Calculated properties

HSE06 gives Mn₂FeCo in Pmm2 (4 GPa) a density of states within about 0.2 eV of the Fermi level of 0.622 states/eV per atom and a mean Fermi velocity of 4.698 10⁵ m/s. PBEsol gives Al₅N₂As₃ in I4̄m2 (remark: doubtful) a mean electronic relative permittivity of 8.872 and a long-wavelength refractive index (mean over directions) of 2.979. PBEsol predicts that TiO2 in Fd-3m has a mean electronic relative permittivity of 3.207, a long-wavelength refractive index (mean over directions) of 1.791 and a birefringence (extraordinary less ordinary index) of 0.000. Measurements on TiO2 (anatase, I41/amd) find a refractive index of 2.554 (at 589 nm). Measurements on TiO2 (rutile, P42/mnm) find an electronic permittivity of 7.33 (low temperature) and a size of the birefringence of 0.287 (visible). HSE06 gives Zr₄Ag₄AlGa₃ in Imm2 a computed band gap of 0.00 eV. HSEsol+SOC predicts that HfInSe in P4/nmm has a volume of 20.7 Å³/atom. PBEsol predicts that CaCu₂SiSe₄ in I4̄2m has a computed smallest direct gap of 1.203 eV. MACE-MPA-0 (machine-learned potential) predicts that Ag₂HgGeS₂Te₂ in C2 (uniaxial ε_[010] = -4.5%, ε⊥ = 0) (remark: without LO-TO splitting) has a highest zone-center phonon of 321 cm-1. PBEsol predicts that NaBeP in P-6m2 has a hole mass (harmonic mean over directions) of 0.590 m_e, a shear modulus (Hill average) of 34.90 GPa, a Young's modulus (Hill average) of 85.93 GPa, an elastic constant C11 of 178.0 GPa and an elastic constant C12 of 41.49 GPa. revTPSS predicts that molybdenum (+0.8% isotropic strain within the (111) plane) has a density of states within about 0.2 eV of the Fermi level of 0.605 states/eV per atom, a mean Fermi velocity of 7.954 10⁵ m/s, a Drude plasma energy (mean over directions) of 8.532 eV, a Drude plasma energy (in the basal plane) of 8.533 eV, a Drude plasma energy (along c) of 8.530 eV and a resistivity times mean free path, ρλ (mean over directions) of 6.145 10⁻¹⁶ Ω m². As measured, Mo (Im-3m) has a product of resistivity and mean free path of 6.2 10⁻¹⁶ Ω m² (film, 295 K, by Fuchs' model, Fuchs-Sondheimer fit of resistivity against thickness). As measured, unstrained Mo (Im-3m) has a plasma energy of 7.5 eV. r2SCAN+rVV10 predicts that CuMn₂InS₄ in I4̄2m (keeping the CuMn₂InSe₄ lattice) has a largest spin moment on one atom of 4.438 μB. PET-OMat-S (machine-learned potential) gives WTaRuNi in Pmmm a formation energy of -0.09 eV/atom. r2SCAN+SOC predicts that K₄Br₂IClF₄ in Amm2 has a formation energy of -2.02 eV/atom. HSE06 gives CdS in R3m (+1.5% biaxial strain in the (0001) plane) a volume of 25.9 Å³/atom. When unstrained CdS (F-43m) is measured, the volume is 24.81 Å³/atom (diffraction). PET-MAD-S 1.6 (machine-learned potential) gives GeSi2 in I-4m2 (-2% biaxial strain in the (001) plane) a volume of 20.5 Å³/atom. PBEsol gives Tl₂HgSiSe₄ in I4̄2m (-1.5% isotropic strain within the (100) plane) a volume of 25.8 Å³/atom. r2SCAN predicts that ZrAgAl in P6̄m2 (-0.75% uniaxial deformation along [0001]) (remark: without LO-TO splitting) has a highest zone-center phonon of 309 cm-1. WC gives Ga2AlP2Sb in I-4m2 (at 4.5 GPa) a computed smallest direct gap of 0.525 eV. PBEsol predicts that Gd3Pd5RhIn3 in Imm2 has a density of 10.65 g/cm³, a mean distance to the nearest neighbour of 2.886 Å, a lattice constant a of 4.720 Å, a lattice constant b of 14.23 Å, a lattice constant c of 6.737 Å and a mean distance from Pd to its 8 nearest neighbours of 2.907 Å. PBEsol gives Cd₂Zr₃O₈ in C2/m a bulk modulus of 121 GPa. HISS gives SrPdRuGe₂ in I4̄m2 (remark: without LO-TO splitting) a highest zone-center phonon of 255 cm-1. PBEsol gives Ni2Zn2Ge in P-3m1 (remark: without LO-TO splitting) a highest zone-center phonon of 275 cm-1. HSE06 gives Cd₂HfO₄ in C2/m (remark: doubtful: two programs disagree under PBEsol) a longest distance from O to its first shell of neighbours of 2.267 Å. PET-OMAD-S (machine-learned potential) predicts that La₂Ga₃C in Imm2 has a bulk modulus of 75 GPa. PET-OMat-S (machine-learned potential) predicts that lead disulfide in Pnnm has a formation energy of -0.28 eV/atom.